DFT results

SbVSe₄, atomically thin sheet, uniaxial ΔL/L0 = +0.8% along the in-plane direction orthogonal to a shortest lattice vector
functional: LDA
magnetization M: 0.00 μB/atom

SnSi5C4Ge2 (space group P3m1)
functional: PET-OMat-S (machine-learned potential)
remark: without LO-TO splitting
highest Γ-point phonon frequency: 798 1/cm

NiFePBr, sheet
functional: r²SCAN
calculated Eg: 0.00 eV

Sb2SeTe2, sheet
functional: HSE06
calculated Eg^dir: 1.242 eV

Ca2AlTaO6 (space group P4/mmm)
functional: PBE
lowest q = 0 optical phonon frequency ν_opt (minus sign if imaginary): -72.72 1/cm

TaNbP₂ (space group Imm2, #44), (001)-plane biaxial strain: -0.8%
functional: PBEsol
strain energy: 2.715 meV/atom
half-trace of the in-plane stress tensor (compression negative): -3.366 GPa

RbSrInP₂ (space group P4̄m2, #115)
functional: PBE
formation energy per atom: -0.53 eV atom⁻¹

FeAg (space group R3̄m, #166), under biaxial strain of +1.6% in the (101̄0) plane, other dimensions fixed
functional: WC
N(E) within ~0.2 eV of EF: 0.948 states/eV per atom
average Fermi velocity: 3.754 10⁵ m/s
spin polarization ratio near the Fermi energy: -68.58 %
largest single-site spin moment (m_max): 2.930 μ_B

Cu₂Al₃ (space group P3̄m1, #164)
functional: PBE
N(E) within ~0.2 eV of EF: 0.281 states/eV per atom

Ga₃AlSb₄ (space group Amm2, #38)
functional: SevenNet-l3i5 (machine-learned potential)
ΔE vs. Pmm2 order: 0.159 meV/atom

AgCrS2 (space group R3m), -2% biaxial strain in the (0001) plane
functional: PBE+U
mean atomic volume: 18.5 A^3/atom
expt.: unstrained AgCrS2 (R3m): volume = 17.93 Å³/atom (4 K, diffraction)

Sr₄Bi₂O (space group I4/mmm, #139)
functional: HSE06@PBE
calculated Eg^dir: 1.612 eV

Mn₃Co₃Sn₂ (space group P4mm, #99), uniaxially strained by +2.25% along [100], zero transverse strain
functional: PBEsol
remark: not the ground state
mean NN distance: 2.584 Å
minimum first-shell coordination distance d_min of Mn: 2.544 Å
longest Mn–X distance (X = first-shell neighbor): 2.756 Å

InSc₃N₄ (space group P6̄m2, #187), strained +1.5% in shear between [112̄0] and [0001]
functional: PBE+D3(BJ)-ATM
hole eff. mass (directional harmonic avg.): 0.303 mₑ
strain energy: 1.061 meV/atom
shear component of the stress tensor: 1.659 GPa

wurtzite InAs
functional: PBEsol
lattice parameter a: 4.288 Å
c: 7.048 Å
ρ: 5.615 g/cc
mean NN distance: 2.630 Å
expt.: a = 4.274 Å (wurtzite); InAs (F-43m): density = 5.66 g/cm³ (given as specific gravity)

ThGa (space group Pnma, #62), uniaxially strained by +1.5% along [001], zero transverse strain
functional: r²SCAN
calculated Eg: 0.00 eV

TlI (space group Fm-3m)
functional: rev-vdW-DF2
calculated Eg: 1.99 eV
expt.: TlI (Cmcm): band gap = 2.8 eV

Ti₂GeO₆ (space group C2, #5)
functional: MACE-MPA-0 (machine-learned potential)
lowest q = 0 optical phonon frequency ν_opt (minus sign if imaginary): 74.58 1/cm

Sc₅InN₆ (space group Cmmm, #65), strained +4.5% in shear between [100] and [001]
functional: PBE
remark: doubtful: the gap is so narrow that the bands may be inverted
hole eff. mass (directional harmonic avg.): 0.354 mₑ

rocksalt TiS
functional: PBEsol
ρ: 4.507 g/cc
mean NN distance: 2.451 Å
lattice parameter a: 4.902 Å
mean bond length between the Ti site and its 6 nearest neighbours: 2.451 Å
expt.: TiS (P63/mmc): density = 4.57 g/cm³ (x-ray)

SrCaSn₂O₆ (space group P4/mmm, #123), lattice fixed to that of SrPbSn₂O₆
functional: PBEsol
remark: doubtful
hole eff. mass (directional harmonic avg.): 1.010 mₑ

Ti (space group Fm3̄m, #225)
functional: LDA
N(E) within ~0.2 eV of EF: 1.575 states/eV per atom
average Fermi velocity: 3.800 10⁵ m/s
shear modulus (VRH average): 35.94 GPa
Young's modulus E in the Hill approximation: 98.35 GPa
c11: 148.1 GPa
c12: 112.4 GPa
expt.: Ti (P63/mmc): shear modulus = 44.8 GPa (polycrystal, 298 K), Young's modulus = 107 GPa (in tension)

cubic PdSe₂
functional: PBEsol
compression modulus: 95 GPa

K2NaAlF6 (space group Fm-3m)
functional: r²SCAN
mean atomic volume: 13.2 A^3/atom
expt.: volume = 13.36 Å³/atom (diffraction)